## CdMgTe2 in P3m1, #156
DFT (PBEsol) results
unit-cell parameter a: 4.576 angstrom
unit-cell parameter c: 7.463 angstrom
volumetric mass density: 4.810 g/cm^3
nearest-neighbor distance averaged over all atoms: 2.796 angstrom
minimum distance from Mg to its nearest neighbors: 2.786 angstrom
distance from Mg to its farthest first-shell neighbor: 2.798 angstrom

## B2 RuV in Pm-3m, #221
DFT-LDA results
atomic volume: 12.9 Å³/atom
experiment: volume = 13.37 Å³/atom (diffraction)

## Ag3YSi2 in P6/mmm, #191
PET-OMat-S (machine-learned potential) results
atomic volume: 19.0 Å³/atom

## cubic strontium titanate in Pm-3m, #221, [111] axis strained uniaxially by -1.2%
DFT (PBEsol) results
unit-cell parameter a: 3.888 angstrom
volumetric mass density: 5.184 g/cm^3
nearest-neighbor distance averaged over all atoms: 2.102 angstrom
minimum distance from Ti to its nearest neighbors: 1.944 angstrom
distance from Ti to its farthest first-shell neighbor: 1.944 angstrom
mean ε_trans: 0.299 %
experiment: unstrained SrTiO3 (cubic perovskite, Pm-3m): density = 5.116 g/cm³ (X-ray density); unstrained SrTiO3 (perovskite, Pm-3m): a = 3.92 Å (cubic or pseudocubic cell)

## manganese antimonide in P63/mmc, #194
DFT (r2SCAN) results
net magnetic moment μ: 1.67 μB/atom
experiment: saturation moment per atom = 1.75 μB

## Sn2Cu3Ni3 in P-6m2, #187, [11-20], [1-100] shear strain component = +3%
DFT (PBEsol) results
calculated energy band gap: 0.00 eV

## CuZrSi2 in P4/nmm, #129, biaxially strained by -1% in the (001) plane
DFT (r2SCAN) results
strain component in the direction normal to (001): 0.954 %

## WMoO6 in P4mm, +1.5% biaxial strain in the (001) plane
DFT (PBE) results
remark: doubtful
minimum distance from O to its nearest neighbors: 1.720 angstrom

## Pb3SeTe2 in C2/m, #12
SCAN results
formation energy from the elements: -0.46 eV atom⁻¹

## Sn6Ni3Co3Mg in Cmm2, #35, biaxially strained by +0.8% in the (001) plane
PET-OMat-S (machine-learned potential) results
E_strained − E_unstrained: 1.387 meV/atom
direction-averaged in-plane stress σ_ip (positive for tension): 1.650 GPa

## SnRb2Br3I3 in Fmm2, #42
DFT-LDA results
formation energy from the elements: -1.34 eV atom⁻¹

## NiAs-type nickel(II) telluride
DFT (PBE) results
mean density of states in a window of roughly ±0.2 eV centred on E_F: 0.601 states/eV per atom
average v_F: 4.881 10⁵ m/s

## In2Zn3S6 in P3m1, #156, biaxially strained by +3.6% in the (0001) plane
DFT-LDA results
calculated minimum direct band gap: 0.439 eV
experiment: unstrained In2Zn3S6 (P3m1): band gap = 2.8 eV (optical absorption)

## Zn2AsBr in P3m1
DFT (PBEsol) results
volumetric mass density: 4.748 g/cm^3
nearest-neighbor distance averaged over all atoms: 2.434 angstrom
unit-cell parameter a: 4.104 angstrom
unit-cell parameter c: 6.847 angstrom
mean first-shell distance ⟨R⟩ for the Zn site: 2.497 angstrom

## MoHfN2 in P-3m1, #164
DFT (PBEsol) results
mean density of states in a window of roughly ±0.2 eV centred on E_F: 0.288 states/eV per atom
Voigt–Reuss–Hill shear modulus: 206.3 GPa
modulus of elasticity (Hill average): 508.0 GPa
c11: 505.4 GPa
c12: 177.1 GPa
c13: 193.1 GPa

## tantalum disulfide, nanosheet, +1% in-plane biaxial strain
MS2 results
work function Φ: 5.16 eV

## PdPtSi2 in P21/m, #11, [001] axis strained uniaxially by +1.2%
DFT (PBE) results
calculated energy band gap: 0.00 eV

## Zn3MgO4 in P3m1, #156, biaxially strained by -3.6% in the (11-20) plane
DFT (PBEsol) results
atomic volume: 11.5 Å³/atom

## Zr2ScKO6 in Pmm2, #25, at a pressure of 3 GPa
DFT (PBEsol) results
electron band mass: 0.71 m_0

## SrMg2CdH8 in P-3m1
DFT (PBE) results
formation energy from the elements: 0.06 eV atom⁻¹

## Ru2TiWO8 in P2/m, #10, [001] axis strained uniaxially by +1.5%
DFT (r2SCAN) results
mean density of states in a window of roughly ±0.4 eV centred on E_F: 0.510 states/eV per atom
E_strained − E_unstrained: 0.801 meV/atom
uniaxial stress σ (positive in tension): 1.974 GPa

## YNa2S2F in Cmmm, #65, same cell size and shape as Na2YSe2F
DFT (PBEsol) results
Voigt–Reuss–Hill shear modulus: 21.64 GPa
modulus of elasticity (Hill average): 53.91 GPa
VRH Poisson's ratio: 0.245
longitudinal sound speed in the polycrystalline material: 5.010 km s⁻¹
transverse acoustic velocity v_T in polycrystalline form: 2.910 km s⁻¹

## tetragonal bismuth oxybromide in P4/nmm, #129, (001) in-plane biaxial strain of +2.4%, no out-of-plane cell relaxation
PBE+D3(BJ) results
lowest zone-center optical phonon frequency (negative if imaginary): 38.02 cm⁻¹
ε_∞ (isotropic average): 6.670
mean long-wavelength refractive index: 2.583
Δn (n_e − n_o): -0.435
experiment: BiOBr (layered BiOBr, P4/nmm): refractive index = 2.2 (nanostructure, at 1550 nm, in the basal plane, spectral ellipsometry)

## GeSi2N4 in P21/m, -3% biaxial strain in the (001) plane
DFT (PBEsol) results
distance from Ge to its farthest first-shell neighbor: 1.831 angstrom
strain component in the direction normal to (001): 2.247 %

## PdIrMn6 in P-6m2, #187, [0001] axis strained uniaxially by -0.8%
DFT (PBEsol) results
calculated energy band gap: 0.00 eV

## Ti2SrCaO6 in P4/mmm, #123
DFT (PBEsol) results
atomic volume: 11.6 Å³/atom

## Mn3LaB4O12 in R32, #155
DFT (r2SCAN) results
net magnetic moment μ: 0.60 μB/atom

## alpha-B in R-3m, +1.5% uniaxial strain along [1-100]
AM05 results
remark: without LO-TO splitting
highest optical phonon frequency at Γ: 1178 cm⁻¹

## Nb4CN3 in Cmmm
DFT (PBE) results
mean density of states in a window of roughly ±0.2 eV centred on E_F: 0.410 states/eV per atom

## Nb2TaHfC4 in C2/m, #12, biaxially strained by -2% in the (001) plane
DFT (PBE) results
calculated energy band gap: 0.00 eV

## ZrAl2SrO6 in P4/mmm, #123
DFT (PBE) results
formation energy from the elements: -2.93 eV atom⁻¹

## YbNaSe2 in R-3m, #166, [1-100] axis strained uniaxially by -3%
DFT (PBE) results
remark: without LO-TO splitting
highest optical phonon frequency at Γ: 187 cm⁻¹
experiment: unstrained YbNaSe2 (R-3m): highest zone-centre phonon = 172.8 cm⁻¹ (single crystal, 3.3 K, Raman)